Calculations on orthorhombic potassium cyanide (space group Pmmn) ([001], [100] shear strain component = +2.25%) with r²SCAN yield a calculated VBM–CBM gap of 5.69 eV.

Experiment gives unstrained AuSn (P63/mmc) a volume of 22.35 Å³/atom (diffraction). With r²SCAN, we obtain for delta-AuSn (-0.5% [11-20] uniaxial strain) (remark: doubtful: the k-mesh, or the interpolation on it, may be too coarse) a mean atomic volume of 23.0 Å³/atom.

Experimentally, unstrained ZrO2 (phase not stated) has a static permittivity of 25 (approximate value). Calculations on ferroelectric orthorhombic zirconia ([001], [010] shear strain component = +2.4%) with r²SCAN yield an ε(0) of 26.0.

Calculations on tetragonal CuTi3 (space group I4/mmm) with PBEsol yield a ΔHf of 0.00 eV/atom.